Computed values

[r²SCAN] Y2RhIr4AlB2 (space group P4/mbm): enthalpy of formation = -0.9 eV atom⁻¹
[r2SCANh] Na6Ni3Sn7O20 (space group P-1): enthalpy of formation = -1.8 eV atom⁻¹
[r²SCAN] MoSBr (space group F-43m): enthalpy of formation = -0.9 eV atom⁻¹
[HSE] KSiBO4 (space group P31c): enthalpy of formation = -2.6 eV atom⁻¹
[r²SCAN] RbBO2 (space group R-3c): enthalpy of formation = -2.4 eV atom⁻¹ [expt.: formation enthalpy -971 kJ/mol (298 K)]
[r²SCAN] BaCo(CO3)2 (space group R-3): enthalpy of formation = -1.9 eV atom⁻¹
[r2SCAN+rVV10] Li2EuBe2Ge2 (space group R-3m): enthalpy of formation = -0.4 eV atom⁻¹
[r²SCAN] (NH4)2B4O7·H2O (space group C2): enthalpy of formation = -1.5 eV atom⁻¹
[r2SCAN+rVV10] Li3Lu2Cl9 (space group P1): enthalpy of formation = -2.4 eV atom⁻¹
[r2SCAN+rVV10] Ta2Pb15S3 (space group P-6m2): enthalpy of formation = -0.3 eV atom⁻¹
[r2SCAN+rVV10] SrCu4P2 (space group P42/mnm): enthalpy of formation = -0.5 eV atom⁻¹
[r²SCAN] Mg2BeH6 (space group P-1): enthalpy of formation = -0.2 eV atom⁻¹
[r²SCAN] BaLa2PdO5 (space group P4/mbm): enthalpy of formation = -2.9 eV atom⁻¹
[r²SCAN] CsAs3F10 (space group P21/m): enthalpy of formation = -2.4 eV atom⁻¹
[r²SCAN] Rb3NaAu4 (space group I-4m2): enthalpy of formation = -0.2 eV atom⁻¹
[r²SCAN] Sc3Ir10Ga7 (space group C2/m): enthalpy of formation = -0.7 eV atom⁻¹
[GGA-PBE] TlF (thallium fluoride) (space group Cmcm): enthalpy of formation = -1.7 eV atom⁻¹ [expt.: TlF (Pbcm): formation enthalpy -324.7 kJ/mol (298 K)]
[r²SCAN] Zn2Ni3RuO8 (space group R-3m): enthalpy of formation = -1.3 eV atom⁻¹
[GGA-PBEsol] Lu2CTe (space group R-3m): enthalpy of formation = -0.9 eV atom⁻¹
[r²SCAN] BiMnO3 (bismuth manganite) (space group Pna21): enthalpy of formation = -1.7 eV atom⁻¹
[r²SCAN] Na2Zr(PO4)2 (space group P-3): enthalpy of formation = -2.8 eV atom⁻¹
[PBE0] Li2SiF6 (space group P312): enthalpy of formation = -3.3 eV atom⁻¹ [expt.: Li2SiF6 (P321): formation enthalpy -2880 kJ/mol, or -3.317 eV/atom (298.15 K)]
[r²SCAN] SrCeO3 (space group Pnma): enthalpy of formation = -3.4 eV atom⁻¹ [expt.: formation enthalpy -1687 kJ/mol (298.15 K, solution calorimetry in HCl + KI)]
[r2SCAN+rVV10] Li2SCl6 (space group P42/mnm): enthalpy of formation = -1.0 eV atom⁻¹